Calculated properties

Q: What does HSE give for monoclinic WSrBa2O6 (#14)?
A: The theoretical energy band gap is 4.39 eV.

Q: What does DD-RSH-CAM with spin-orbit coupling give for orthorhombic Ag2CaGeS4 (#23)?
A: The theoretical energy band gap is 1.72 eV.

Task: estimate the GW (G0W0@r²SCAN) result for HgIn2Se4 (I-4) (start: r²SCAN).
Answer: theoretical energy band gap 1.64 eV
Experiment gives it a band gap of 1.45 eV.

Task: estimate the r²SCAN+U result for monoclinic Ti2Ni3O8 (#12).
Answer: theoretical energy band gap 1.16 eV

Task: estimate the GGA-PBE result for VP2O7 (Fdd2).
Answer: theoretical energy band gap 1.44 eV

Q: What does DD-r²SCANH with spin-orbit coupling give for trigonal IrTeBr (#156)?
A: The theoretical energy band gap is 1.68 eV.

Q: What does r²SCAN give for rhombohedral ordered BaHf0.5Zr0.5O3 (#166)?
A: The theoretical energy band gap is 3.92 eV.

Q: What does r²SCAN+D4 give for monoclinic TaAuCl7 (#5) (NSP calculation)?
A: The theoretical energy band gap is 1.56 eV.

Task: estimate the r²SCAN+U result for CaMoTeO6 (P-421m).
Answer: theoretical energy band gap 3.61 eV

Task: estimate the GGA-PBE result for Th2RuTe (P63/mmc).
Answer: theoretical energy band gap 0.00 eV

Task: estimate the HSE result for hexagonal Ge2W5As2Te10 (#187).
Answer: theoretical energy band gap 1.10 eV

Task: estimate the HSE result for orthorhombic Pb4AuRb3 (#59).
Answer: theoretical energy band gap 0.61 eV

Task: estimate the HSE result for cubic CaNaP (#216).
Answer: theoretical energy band gap 2.58 eV

Task: estimate the HSE result for rhombohedral GaTl2KF6 (#148).
Answer: theoretical energy band gap 5.76 eV

Q: What does r²SCAN give for monoclinic Al2Si2O7 (#12)?
A: The theoretical energy band gap is 6.22 eV.

Task: estimate the HSEsol result for triclinic Ga3NaTe5 (#1).
Answer: theoretical energy band gap 1.85 eV

Task: estimate the HSE result for orthorhombic BaZrSe3 (barium zirconium selenide) (#70).
Answer: theoretical energy band gap 2.25 eV

Task: estimate the HSE result for rhombohedral zinc indium sulfide (#160).
Answer: theoretical energy band gap 1.04 eV
In the lab, it shows a band gap of 2.99 eV (single crystal, 91 K, optical absorption).

Task: estimate the optB86b-vdW result for orthorhombic PdTl2Se2 (#55).
Answer: theoretical energy band gap 0.00 eV

Task: estimate the r²SCAN+U+rVV10 result for tetragonal SnCrCs2Cl6 (#139).
Answer: theoretical energy band gap 0.24 eV

Q: What does HSE give for hexagonal SmLiS2 (#186) (remark: 4f levels left out)?
A: The theoretical energy band gap is 2.76 eV.

Task: estimate the GGA-PBE result for ScAlO3 (R-3c).
Answer: theoretical energy band gap 3.96 eV

Task: estimate the GGA-PBE result for V3Cr2C2H4 (I4/mmm).
Answer: theoretical energy band gap 0.00 eV

Q: What does HSE give for rhombohedral MnNiAc2O6 (#148)?
A: The theoretical energy band gap is 2.66 eV.

Task: estimate the HSE result for Cs6Tl2Pb7 (P1).
Answer: theoretical energy band gap 0.94 eV

Task: estimate the r²SCAN+rVV10 result for trigonal CrSCl (chromium sulfide chloride) (#147).
Answer: theoretical energy band gap 1.43 eV

Task: estimate the GGA-PBE result for cubic InPt4Gd (#216).
Answer: theoretical energy band gap 0.00 eV

Q: What does r²SCAN give for hexagonal BeRu (#194)?
A: The theoretical energy band gap is 0.00 eV.

Q: What does HSEsol give for trigonal ordered Y2SiBr0.5Cl1.5 (#156)?
A: The theoretical energy band gap is 0.24 eV.

Task: estimate the r²SCAN result for trigonal PdAg2Br6 (#163).
Answer: theoretical energy band gap 0.17 eV

Q: What does HSE give for β-sodium manganese dioxide?
A: The theoretical energy band gap is 3.57 eV.

Task: estimate the DD-r²SCANH result for tetragonal LiPO3 (lithium metaphosphate) (#91).
Answer: theoretical energy band gap 10.35 eV